crystal; symmetry; method; volume [Å³/atom]; observed
rhombohedral K3CeBi3S8; R-3m; r2SCAN+rVV10; 28.5; -
tetragonal Ba3SrCa4; I4/mmm; r²SCAN; 53.2; -
monoclinic Tl2GeS3; C2/m; r2SCAN+rVV10; 25.2; -
tetragonal BaEuCl2F2; P4mm; r²SCAN; 21.4; -
monoclinic CsCaVS4; P21/m; r2SCAN+rVV10; 27.4; -
orthorhombic Ag2InSbS4; Pmn21; r2SCAN+rVV10; 23.9; -
trigonal Al2CrF9; P-3m1; r2SCAN+U; 12.3; -
LuNi2SiH; Cmcm; r²SCAN; 12.0; -
ZnSc2F8; C2/m; r²SCAN; 12.1; -
tetragonal Rh3CuZn4; I4/mmm; r²SCAN; 13.1; -
Hf2NbBi; P4/mmm; r²SCAN; 21.4; -
tetragonal BaMgZnSi2; I-4m2; r²SCAN; 22.1; -
orthorhombic Pd3Pt; Cmmm; r²SCAN; 15.0; -
Ba2Br3Cl; P-4m2; r2SCAN+rVV10; 36.2; -
Ba2CmO4; Pbam; r²SCAN; 18.3; -
VFeIrZn; F-43m; r²SCAN; 13.0; -
monoclinic ZrRh2Si2; P21/m; r²SCAN; 15.4; -
tetragonal LaY2Al3; P4/mmm; r²SCAN; 24.8; -
monoclinic Rb3NaTl2Cl6; C2/m; r2SCAN+rVV10; 31.7; -
Cd(NH3)2F2; C2/m; r2SCAN+rVV10; 8.5; -
rhombohedral SrRh2Sb; R-3m; r²SCAN; 23.1; -
rhombohedral NaPu2F7; R-3m; r²SCAN; 15.8; -
SrMg2ZnGe; I4mm; r²SCAN; 23.4; -
orthorhombic Ag5BiSe4; Immm; r²SCAN; 24.2; -
Ca8InN4; I4/m; r²SCAN; 21.5; -
tetragonal Ca2PtZn3Ge4; P-4m2; r²SCAN; 18.9; -
triclinic HgV2O2F8; P-1; r2SCAN+rVV10; 12.5; -
orthorhombic AuSeBr; Pnma; r2SCAN+rVV10; 25.9; volume 25.44 Å³/atom (diffraction)
orthorhombic YMg4Ni; Pmma; r²SCAN; 21.4; -
orthorhombic Ag7Zn2In2; Imm2; r²SCAN; 18.1; -
trigonal NaBaCuF6; P312; r²SCAN; 15.8; -
monoclinic Sc4Ga2S; C2/m; r²SCAN; 19.9; -